Crystal	Space group	System	Method	Remark	Calculated VBM–CBM gap [eV]	lab value
trigonal Co2Pd3Ni(11-20) slab	P3m1	3.9 Å thick film	HSE06 hybrid DFT	-	0.0	-
In4P3Sb	R3m	-	GGA-PBEsol	-	0.0	-
BaCaFeN2	C2/m	-	r2SCAN meta-GGA	not the ground state	0.0	-
Hf4SbAs2P	P-6m2	(11-20) surface, 9.4 Å film	r2SCAN+rVV10	-	0.0	-
Mg5Ni	P4/mmm	(110) surface, 8.8 Å film	HISS	-	0.0	-
VWB2	Amm2	-	vdW-DF-cx	-	0.0	-
monoclinic MgZr2(10-11) slab	C2/m	8.2 Å thick film	DFT-LDA	-	0.0	-
triclinic SbSe2	P-1	-	HSE06+D3	-	1.3	-
Ruddlesden–Popper NaLaTiO4(100) slab	-	7.5 Å thick film	HSE06 hybrid DFT	-	4.7	-
MgHgZn2Se4	I-42m	-	WC	-	0.8	-
SrRhZn	P4/nmm	(100) surface, 11.2 Å film	r2SCAN meta-GGA	-	0.0	-
tetragonal HfTaC2(100) slab	P4/nmm	8.0 Å thick film	HSE06 hybrid DFT	-	0.0	-
rhombohedral Zr4CuC2N(11-20) slab	R-3m	4.9 Å thick film	HSE06 hybrid DFT	-	0.0	-
monoclinic Ag2Te2Se(010) slab	C2/m	8.2 Å thick film	HSE06 hybrid DFT	-	0.0	-
monoclinic AuAlS2	P2/c	-	DFT-LDA	-	0.5	-
cubic Nb3Sb	Pm-3n	-	GGA-PBEsol	-	0.0	band gap = 0 eV (a metal, no gap)
hexagonal Zr3Co2Cu3(10-10) slab	P-62m	17.0 Å thick film	r2SCAN meta-GGA	-	0.0	-
triclinic ReSTe	P-1	freestanding sheet, layer count 1	HSEsol	-	1.7	-
Sr2Sn	-	slab cut parallel to the (001) plane, thickness ≈ 10 Å, Ba substituted for the outermost Sr	HSE06 hybrid DFT	-	0.4	-
rhombohedral Sc4PdNi3(10-10) slab	R-3m	6.5 Å thick film	HSEsol	-	0.0	-
tetragonal AlB2P2As	I-4m2	-	GGA-PBEsol	-	0.4	-
Sn5HgSe6	C2/m	(010) surface, 12.5 Å film	HSE06 hybrid DFT	doubtful	0.8	-
orthorhombic Ag2GeTe3	Cmc2_1	-	B3PW91	-	1.0	Ag2GeTe3 (phase not stated): band gap = 0.25 eV (thermal gap, transport)
tetragonal TiRh5Ga4(101) slab	P4/mmm	11.5 Å thick film	HISS	-	0.0	-